Computed values

Experiment gives InSb (F-43m) a bulk modulus of 48.1 GPa (single crystal, 0 K, ultrasonic pulses). According to MACE-MPA-0 (machine-learned potential), zinc blende indium antimonide [#216] has a bulk elastic modulus of 40 GPa.
According to PBE+D3(BJ), magnesium telluride (MgTe) [#225] (started as rocksalt) has a bulk elastic modulus of 48 GPa.